{"formula": "IrSrBa2O6", "sg": "R-3, #148", "xc": "DFT-r2SCAN", "largest atomic moment [μB]": 1.17, "magnetisation [T]": 0.00, "lead of parallel spins over the best other order [meV per magnetic atom]": -40}
{"formula": "NbVCl4", "sg": "P2/c", "xc": "r²SCAN+U+rVV10", "largest atomic moment [μB]": 2.34, "magnetisation [T]": 0.00, "lead of parallel spins over the best other order [meV per magnetic atom]": -207}
{"formula": "LiMnVCl6", "sg": "Pnn2", "xc": "r²SCAN+U", "largest atomic moment [μB]": 4.49, "magnetisation [T]": 0.00, "lead of parallel spins over the best other order [meV per magnetic atom]": -1}
{"formula": "Fe3K4F12", "sg": "R-3m, #166", "xc": "r²SCAN+U", "remark": "the magnetic order is undecided", "largest atomic moment [μB]": 4.00, "magnetisation [T]": 0.26, "lead of parallel spins over the best other order [meV per magnetic atom]": -47, "lab value": "net moment 0.285 μB/atom (at 10 K, by magnetisation and neutron diffraction, on a powder)"}
{"formula": "VBrCl", "sg": "Pbcm, #57", "xc": "r²SCAN+U+rVV10", "largest atomic moment [μB]": 2.47, "magnetisation [T]": 0.00, "lead of parallel spins over the best other order [meV per magnetic atom]": -119}
{"formula": "MnYB4", "sg": "Pbam, #55", "xc": "DFT-r2SCAN", "largest atomic moment [μB]": 2.23, "magnetisation [T]": 0.00, "size of the spin polarisation at Fermi level [%]": 0.0, "lead of parallel spins over the best other order [meV per magnetic atom]": -19}
{"formula": "Tb3Ni13B2", "sg": "P6/mmm", "xc": "DFT-PBE", "remark": "4f moments left out", "largest atomic moment [μB]": 0.31, "magnetisation [T]": 0.07, "size of the spin polarisation at Fermi level [%]": 43, "lead of parallel spins over the best other order [meV per magnetic atom]": 0.0}
{"formula": "Ba6Mn2PdTe3O18", "sg": "P-3m1", "xc": "r²SCAN+U", "largest atomic moment [μB]": 4.20, "magnetisation [T]": 0.00}
{"formula": "NiK4P2", "sg": "R-3m, #166", "xc": "r²SCAN+rVV10", "largest atomic moment [μB]": 1.03, "magnetisation [T]": 0.00, "lead of parallel spins over the best other order [meV per magnetic atom]": -23}
{"formula": "Na2NiCoO4", "sg": "P-1", "xc": "DFT-r2SCAN", "remark": "the magnetic order is undecided", "largest atomic moment [μB]": 0.88, "magnetisation [T]": 0.00, "lead of parallel spins over the best other order [meV per magnetic atom]": -0.7}
{"formula": "AlMn2RbO6", "sg": "Cmcm, #63", "xc": "r²SCAN+rVV10", "remark": "the magnetic order is undecided", "largest atomic moment [μB]": 2.55, "magnetisation [T]": 0.50, "lead of parallel spins over the best other order [meV per magnetic atom]": 0.0}
{"formula": "SrEu2Cl6", "sg": "P-3m1", "xc": "DFT-r2SCAN", "remark": "the magnetic order is undecided", "largest atomic moment [μB]": 6.91, "magnetisation [T]": 0.64, "lead of parallel spins over the best other order [meV per magnetic atom]": 0.0}
{"formula": "CrNa4Se2Br3", "sg": "R-3m, #166", "xc": "DFT-r2SCAN", "remark": "the magnetic order is undecided", "largest atomic moment [μB]": 3.09, "magnetisation [T]": 0.00, "lead of parallel spins over the best other order [meV per magnetic atom]": 0.0}
{"formula": "Fe6Li3O10", "sg": "P1, #1", "xc": "r²SCAN+U", "largest atomic moment [μB]": 3.98, "magnetisation [T]": 1.31, "lead of parallel spins over the best other order [meV per magnetic atom]": -30}
{"formula": "TaCs2Br6", "sg": "Fm-3m, #225", "xc": "r²SCAN+rVV10", "largest atomic moment [μB]": 0.62, "magnetisation [T]": 0.04, "lead of parallel spins over the best other order [meV per magnetic atom]": 4}
{"formula": "cobalt(II) chromate (CoCrO4)", "sg": "I-4, #82", "xc": "r²SCAN+U", "largest atomic moment [μB]": 2.46, "magnetisation [T]": 0.00, "lead of parallel spins over the best other order [meV per magnetic atom]": -8.4}
{"formula": "VWSe2Cl2", "sg": "P3m1", "xc": "r²SCAN+rVV10", "largest atomic moment [μB]": 2.33, "magnetisation [T]": 0.00, "lead of parallel spins over the best other order [meV per magnetic atom]": -177}
{"formula": "V7NaO8", "sg": "Fmm2, #42", "xc": "DFT-r2SCAN", "largest atomic moment [μB]": 2.10, "magnetisation [T]": 0.00, "lead of parallel spins over the best other order [meV per magnetic atom]": -328}
{"formula": "CoNiK2Cl6", "sg": "P4/mmm, #123", "xc": "r²SCAN+U+rVV10", "largest atomic moment [μB]": 2.62, "magnetisation [T]": 0.00, "lead of parallel spins over the best other order [meV per magnetic atom]": -119}
{"formula": "Zn2Sr", "sg": "P-62m, #189", "xc": "DFT-r2SCAN", "largest atomic moment [μB]": 0.06, "magnetisation [T]": 0.04, "size of the spin polarisation at Fermi level [%]": 3, "lead of parallel spins over the best other order [meV per magnetic atom]": 3}
{"formula": "ordered W0.5Mo0.5Cl3", "sg": "P1, #1", "xc": "r²SCAN+rVV10", "largest atomic moment [μB]": 1.37, "magnetisation [T]": 0.00}
{"formula": "MnO(OH)", "sg": "P21", "xc": "r²SCAN+U+rVV10", "largest atomic moment [μB]": 3.40, "magnetisation [T]": 1.41, "lead of parallel spins over the best other order [meV per magnetic atom]": 7.6}
{"formula": "Ni3Se4O10Cl2", "sg": "C2/m, #12", "xc": "DFT-r2SCAN", "largest atomic moment [μB]": 1.64, "magnetisation [T]": 0.08, "lead of parallel spins over the best other order [meV per magnetic atom]": -5}
{"formula": "CoCu2O3", "sg": "Cmc21, #36", "xc": "DFT-r2SCAN", "largest atomic moment [μB]": 2.56, "magnetisation [T]": 0.00, "size of the spin polarisation at Fermi level [%]": 0.0, "lead of parallel spins over the best other order [meV per magnetic atom]": -4.2}